Simulation summary

| formula | space group | system | method | volume [Å³ per atom] | lab value |
|---|---|---|---|---|---|
| MgAl2O4 spinel | Fd-3m | - | PET-OMAD-S (machine-learned potential) | 9.5 | volume = 9.87 Å³/atom (diffraction) |
| ordered Si$_{0.5}$Sn$_{0.5}$ | R$\bar{3}$m | - | PBEsol | 26.7 | - |
| rock-salt MgS | Fm-3m | - | PET-MAD-S 1.6 (machine-learned potential) | 17.6 | volume = 17.61 Å³/atom (diffraction) |
| AlCu | R-3m | - | PET-OMAD-S (machine-learned potential) | 13.3 | AlCu (C2/m): volume = 14.03 Å³/atom (diffraction) |
| α-Sn | Fd-3m | -1% uniaxial strain along [111] | PET-OMat-S (machine-learned potential) | 36.6 | unstrained Sn (Fd-3m): volume = 34.19 Å³/atom (diffraction) |
| TiAg$_{3}$ | I4/mmm | - | PBE | 17.4 | - |
| Nb$_{2}$CSn MAX phase | P6$_{3}$/mmc | - | MACE-MPA-0 (machine-learned potential) | 16.1 | - |
| CaGe | Cmcm | - | BLYP | 26.2 | - |
| TiNi2Al | Fm-3m | - | revTPSS | 12.4 | - |
| LiAu3 | Pm-3m | - | PET-OMAD-S (machine-learned potential) | 15.8 | volume = 15.68 Å³/atom (diffraction) |
| hexagonal Li3Sb | P63/mmc | - | PBE | 19.8 | volume = 19.88 Å³/atom (diffraction) |
| OsSe$_{2}$ | Pa$\bar{3}$ | - | vdW-DF-cx | 18.3 | volume = 17.52 Å³/atom (diffraction) |